How well do first-principles methods describe CoIn2 (Fddd)?

Density
- measured: 8.68 g/cm³ (CuMg2 type)
- calculated, r2SCAN+rVV10: 8.78 g/cm³
- calculated, DFT (PBE): 8.55 g/cm³
- calculated, DFT (r2SCAN): 8.64 g/cm³
- calculated, DFT (PBEsol): 9.04 g/cm³

Volume
- measured: 18.46 Å³/atom (diffraction)
- calculated, DFT (r2SCAN): 18.48 Å³/atom
- calculated, HSE12s: 17.79 Å³/atom
- calculated, r2SCAN+rVV10: 17.77 Å³/atom
- calculated, PET-OMat-S (machine-learned potential): 18.66 Å³/atom
- calculated, DFT (PBE): 18.69 Å³/atom
- calculated, hybrid DFT (HSE06): 17.91 Å³/atom
- calculated, MACE-MPA-0 (machine-learned potential): 18.43 Å³/atom
- calculated, HISS: 17.57 Å³/atom
- calculated, DFT (PBEsol): 17.66 Å³/atom